Simulation summary

We ran DFT-HSE06 on barium palladium germanide (BaPdGe3) in I4mm (under 0.5 GPa) and found that its volume is 21.5 Å³ per atom. We ran r²SCAN+D3(BJ)-ATM on potassium lanthanum selenide (KLaSe2) in P6_3/mmc and found that its volume is 32.0 Å³ per atom. When potassium copper chloride (KCuCl2) in R-3m ((0001) in-plane biaxial strain of +1%) is calculated with DFT-PBEsol, the volume is 35.6 Å³ per atom. When L10 CoPt in P4/mmm (ε_[110] = +2.4%, uniaxial) is calculated with DFT-r2SCAN, the volume is 13.4 Å³ per atom. Measurements on unstrained CoPt (P4/mmm) find a volume of 13.34 Å³/atom (diffraction). We ran DFT-r2SCAN on yttrium scandium indium nitride (YScIn2N4) in R-3m (under 10 GPa) and found that its volume is 12.2 Å³ per atom. We ran rVV10 on HfPt2Se4Te2 in P-3m1 and found that its volume is 25.1 Å³ per atom. We ran PBEsol+D3 on BaSnF6 in Fm-3m and found that its volume is 23.6 Å³ per atom. We ran DFT-r2SCAN on Zn4S3Se in P-4m2 and found that its volume is 20.3 Å³ per atom. We ran DFT-HSE06 on CdZn4Se2Te3 in R3m and found that its volume is 27.8 Å³ per atom. When hafnium arsenide (Hf3As4) in I-43d is calculated with mBEEF, the volume is 18.4 Å³ per atom. When gold lead bismuth antimonide (Au2Pb2BiSb) in P-4m2 is calculated with DFT-r2SCAN, the volume is 28.0 Å³ per atom. We ran r²SCAN+rVV10 on TaIrRhZn in I-4m2 and found that its volume is 14.5 Å³ per atom. When SrRu2BGe2 in P4/mmm is calculated with DFT-r2SCAN, the volume is 16.5 Å³ per atom. We ran LAK on β-tellurium trioxide ((0001) in-plane biaxial strain of +1.2%) and found that its volume is 11.8 Å³ per atom. When unstrained TeO3 (R-3c) is measured, the volume is 11.27 Å³/atom (diffraction). When Sr3Al2As3P in C2 is calculated with DFT-r2SCAN, the volume is 26.4 Å³ per atom. We ran PET-OMAD-S (machine-learned potential) on WSi5C6 in P3m1 and found that its volume is 10.7 Å³ per atom.